crystal & space group & system & functional & remark & magnetic moment [μB/atom] & measured \\
\hline
Mn$_{3}$Ga$_{2}$Al (100) & Cmmm & 3.8 Å film & HISS & - & 2.06 & - \\
MnPtSe$_{4}$ & C2/m & atomically thin sheet, 1 layer & LDA & not the ground state & 0.50 & - \\
GdInS$_{2}$ & R-3m & - & PBEsol & - & 1.75 & - \\
tetragonal chromium monoboride (100) & - & 5.8 Å film & PBEsol & - & 0.32 & - \\
YMnC$_{2}$ (11-20) & P6$_{3}$/mmc & 6.7 Å film & r²SCAN & - & 0.64 & - \\
PrCd$_{2}$ & - & thin (10-10)-oriented layer, about 9 Å thick, with Pb for the outermost Cd & MGGAC & - & 0.91 & - \\
YCoSb$_{2}$ & P4/nmm & - & v2-sregTM & - & 0.25 & - \\
CuS2C2O6F6 & P-1 & - & rVV10 & - & 0.06 & - \\
Co3PtPd2 & C2/m & (100) surface, 16.4 Å film & r²SCAN & - & 1.18 & - \\
MnFe$_{2}$Al$_{3}$ & P4/mmm & - & rev-vdW-DF2 & - & 0.51 & - \\
Sc$_{5}$CoGa$_{4}$ (110) & P4/mmm & 9.1 Å film & r²SCAN & - & 0.00 & - \\
Cr$_{6}$N$_{2}$AsP & I-42m & - & r²SCAN & - & 0.63 & - \\
Zr$_{5}$Fe$_{4}$Co (101) & P4/mmm & 9.2 Å film & PBEsol & - & 0.37 & - \\
PtNi$_{2}$Cu$_{3}$ (11-20) & P-6m2 & 6.4 Å film & PBEsol & - & 0.14 & - \\
Sr$_{2}$MnO$_{3}$F & P4/nmm & - & HSE12s & not the ground state & 0.57 & - \\
MoCoGa (110) & I4mm & 13.7 Å film & vdW-DF2 & - & 0.12 & - \\
Mo$_{2}$Ru$_{3}$Ni & P-6m2 & - & PBEsol & - & 0.03 & - \\
NiFe & I4$_{1}$/amd & - & HSE06 & - & 1.99 & NiFe (alloy, Fm-3m): saturation moment per atom = 1.64 μB (magnetic induction) \\
Sr2MnO3Cl & P4/nmm & (100) surface, 7.7 Å film & r²SCAN & - & 0.57 & - \\
CoNiB & Fdd2 & (010) surface, 4.6 Å film & PBEsol+SOC & - & 0.23 & - \\
MnAlSi & P4/nmm & - & LDA & - & 0.49 & - \\
Ag$_{2}$RhAu & Cmmm & - & MVS & - & 0.22 & - \\
Ni$_{5}$Si & Cmmm & - & AM05 & - & 0.05 & - \\
CsAgRuBrCl$_{5}$ & P1 & - & HSE06 & - & 0.22 & - \\